Simulation summary

Within r2SCAN+D3(BJ), InGaSSe (space group P63mc) (remark: doubtful: it includes the strain energy of another functional's geometry) is found to have an E_f of -0.67 eV per atom.

Within WC, PbSn5La8 (space group I-4) is found to have an E_f of -0.76 eV per atom.

Within PET-OMat-S+D3(BJ) (machine-learned potential), an isolated sheet of InSb3Se3Te3 (space group Pm) (layer number N = 1) is found to have an E_f of -0.17 eV per atom.

Within DFT-LDA, ordered PtS0.75SeTe0.25 (space group Pm) (remark: doubtful: it includes the strain energy of another functional's geometry) is found to have an E_f of -0.38 eV per atom.

Within PBE+D3(BJ), InBP2 (space group P3m1) (remark: doubtful: it includes the strain energy of another functional's geometry) is found to have an E_f of 0.17 eV per atom.

In2Ga2AlAs5 (space group R3m) was studied in DFT-LDA (remark: doubtful: it includes the strain energy of another functional's geometry), where its E_f equals -0.29 eV per atom.

Within revPBE, wurtzite GaN (space group P63mc) (remark: doubtful: it includes the strain energy of another functional's geometry) is found to have an E_f of -0.47 eV per atom. In experiments on it, the formation enthalpy is -160 kJ/mol.

Within r2SCAN meta-GGA, FeTi (space group Pm-3m) is found to have an E_f of -0.24 eV per atom. Measurements on it find a formation enthalpy of -45 kJ/mol (at 298 K, by solution calorimetry).

Sn2Si2SSe7 (space group P1) was studied in r2SCAN meta-GGA, where its E_f equals -0.48 eV per atom.

Within DFT-LDA, Zn5MgS2Se3Te (space group Pm) (remark: doubtful: it includes the strain energy of another functional's geometry) is found to have an E_f of -0.75 eV per atom.

VGaC2 (space group P6_3mc) was studied in optB88-vdW (remark: doubtful: it includes the strain energy of another functional's geometry), where its E_f equals 0.32 eV per atom.

Li2O (space group Fm-3m) was studied in MS2 (remark: doubtful: it includes the strain energy of another functional's geometry), where its E_f equals -1.82 eV per atom. As measured, it has a formation enthalpy of -597.9 kJ/mol (cubic, 298.15 K).

MgCaC2N4 (space group C2/m) was studied in PET-OMAD-S (machine-learned potential), where its E_f equals -0.81 eV per atom.

T′-Nd2CuO4 (space group I4/mmm) was studied in MACE-MPA-0 (machine-learned potential), where its E_f equals -2.72 eV per atom.

Within DFT (PBE), PdSe2 (space group Pa-3) is found to have an E_f of -0.26 eV per atom.

Within DFT (PBE), Na2TaNbO6 (space group R3) is found to have an E_f of -2.58 eV per atom.